Simulation summary

r2SCAN predicts that a ruthenium-on-cobalt substitution (site 3 of 4) in Rh₃Co₄ in R3m (6.25% Ru doping) has an electronic density of states near the Fermi level (within about 0.4 eV) of 1.034 states/eV per atom, a spin polarization near E_F of -36.91 %, a net μ_spin per cell of 38.59 μB and a largest atomic spin magnetic moment of 2.179 μB.
PBEsol gives a rhenium-on-uranium substitution in USbTe in P4/nmm (substituted fraction x = 1/8) a unit-cell parameter a of 4.231 Å, a lattice parameter c of 8.843 Å, a ⟨d_NN⟩ (dopant site, 9-fold coordination) of 3.159 Å and a change in average atomic volume of -0.633 %.
r2SCAN gives a chlorine-on-selenium substitution (next to 1 Ti and 2 Zr) in ordered Zr₀.₅Ti₀.₅Se₂ in P2/m (substituted fraction x = 1/16) an electronic density of states near the Fermi level (within about 0.4 eV) of 0.367 states/eV per atom.
r2SCAN+SOC gives a neutral Sr vacancy in Sr2Pd4Ga3Al in P-4m2 (40-atom cell) an electronic density of states near the Fermi level (within about 0.4 eV) of 0.480 states/eV per atom.
r2SCAN+SOC gives neutral antimony on the tin site in CaSn₂Sb in P4/mmm (32-site supercell) an electronic density of states near the Fermi level (within about 0.4 eV) of 0.467 states/eV per atom.
r2SCAN predicts that ordered Cd₀.₄Hg₀.₂Zn₀.₄Te in Cm has a unit-cell parameter a of 7.807 Å, a unit-cell edge length b of 4.507 Å and a lattice parameter c of 18.70 Å.
AM05 gives Se substituting for Cl in Cs2AgAuCl2Br4 in I4/mmm (1 in 8) a net μ_spin per cell of 1 μB and a largest atomic spin magnetic moment of 0.917 μB.
HSE06 gives Al₅NAs₄(010) surface in Cm (5.8 Å thick layer) an electron affinity (EA) of 4.60 eV.
HISS predicts that ordered PbSe₀.₅Te₀.₅(100) surface in Pmn2₁ (9.1 Å thick layer) has an E_vac − E_VBM of 5.08 eV.
r2SCAN predicts that a barium-on-lanthanum substitution (next to 4 La and 12 Pt) in La₃YPt₈ in Cm (substituted fraction x = 1/9) (remark: doubtful: the average over energy may be far from the value at the Fermi level itself, and can even change the other way) has an electronic density of states near the Fermi level (within about 0.4 eV) of 0.465 states/eV per atom.
HSE06 predicts that a neutral titanium vacancy (site 4 of 5) in Ti₁₂AgZn₃ in P4/mmm (32-atom supercell, referenced to the pure elements) (remark: doubtful: it includes the strain energy of another functional's geometry) has an E_f of 2.10 eV.
PET-MAD-S 1.6 (machine-learned potential) gives La₂Rh₂Pd(100) surface in P4/mbm (11.0 Å thick layer) (remark: doubtful: the cells may differ in a second way, such as a distortion that only some of them made, so their differences needn't come from the stated change) a surface energy of 1.14 J m-2.
r2SCAN gives a neutral palladium vacancy (site 2 of 5) in VPd₁₄Ga in P4/mmm (32-site supercell) (remark: doubtful) a net μ_spin per cell of 1.559 μB.
PBEsol gives a hafnium-on-zirconium substitution (site 2 of 2) in ordered Zr₀.₈Ti₀.₂N in R-3m (25% Hf doping) an electronic density of states near the Fermi level (within about 0.4 eV) of 0.343 states/eV per atom.
SCAN+rVV10 predicts that YIrGa(001) surface in Pnma (7.7 Å thick layer) has a work function Φ of 3.06 eV.
PBEsol gives In₂AlAs₃ in P6₃mc a computed E_gap of 0.20 eV.
r2SCAN gives CoPtNi₂Si₅(11-20) surface in P3m1 (3.7 Å thick layer) a surface energy of 1.42 J m-2.
r2SCAN gives In₆Sn(11-20) surface in R-3 (14.0 Å thick layer) (remark: doubtful) an electronic density of states near the Fermi level (within about 0.2 eV) of 0.360 states/eV per atom.
WC predicts that CsKTeCl₄I₂ in I-4m2 has an average volume per atom of 35.1 Å³/atom.
PBEsol gives a cobalt-on-calcium substitution in fluorite calcium fluoride (substituted fraction x = 1/8) a ΔE_sub of 7.61 eV.
HSEsol gives OsAl(110) surface in Pm-3m (8.5 Å thick layer) a computed E_gap of 0.00 eV. As measured, bulk OsAl (Pm-3m) has a band gap of 0 eV (a metal, no gap).
PBE0-1/3 predicts that a copper-on-tin substitution (6-fold site) in Sn₃O₄ (tritin tetroxide) in P2₁/c (substituted fraction x = 1/12) (remark: doubtful) has a computed max. energy gap near E_F of 2.054 eV. Experiment gives Sn3O4 (P21/c) a band gap of 2.61 eV (nanostructure, diffuse reflectance).
rev-vdW-DF2 gives Au₂Ag₂GaSn₇ in Cm (two dopants in close proximity) (remark: doubtful: it includes the strain energy of another functional's geometry) a pair interaction energy (negative = attractive) of -0.039 eV.
HSE06+D3(BJ) predicts that HfTaV₂S₈ in P2/m has a largest atomic spin magnetic moment of 1.613 μB.
r2SCAN+D3(BJ)-ATM gives ordered TaW₁.₅Mo₁.₅ in Pmm2 an electronic density of states near the Fermi level (within about 0.4 eV) of 0.442 states/eV per atom.
r2SCAN+SOC gives Ba₂InPbP(010) surface in P2₁/m (9.5 Å thick layer) an E_vac − E_VBM of 3.23 eV.
r2SCAN+D3(BJ) gives a sheet of SrH2S2 in P-3m1 (4 layers) a computed E_g (direct) of 4.349 eV.
HSE06 predicts that a palladium-on-gold substitution in Sr₂AuZn₅ in P2₁/m (substituted fraction x = 1/4) (remark: doubtful: it includes the strain energy of another functional's geometry) has a ΔE_sub of -0.09 eV.
PBEsol predicts that ordered MgSn₀.₅Ge₁.₅O₃ in Cm has an average volume per atom of 14.9 Å³/atom.
HSE06 predicts that a hafnium-on-yttrium substitution in Y₂Al₃Si₂ in C2/m (substituted fraction x = 1/8) has an electronic density of states near the Fermi level (within about 0.4 eV) of 0.227 states/eV per atom.
r2SCAN predicts that Hf₃TiNb₂CoSb₂ in Amm2 has a transverse wave speed c_T in a polycrystalline solid of 2.686 km/s and a Debye temperature derived from elastic moduli of 333.4 K.
LDA gives ordered K₀.₅Rb₀.₅LiTe in P4mm an average volume per atom of 28.6 Å³/atom.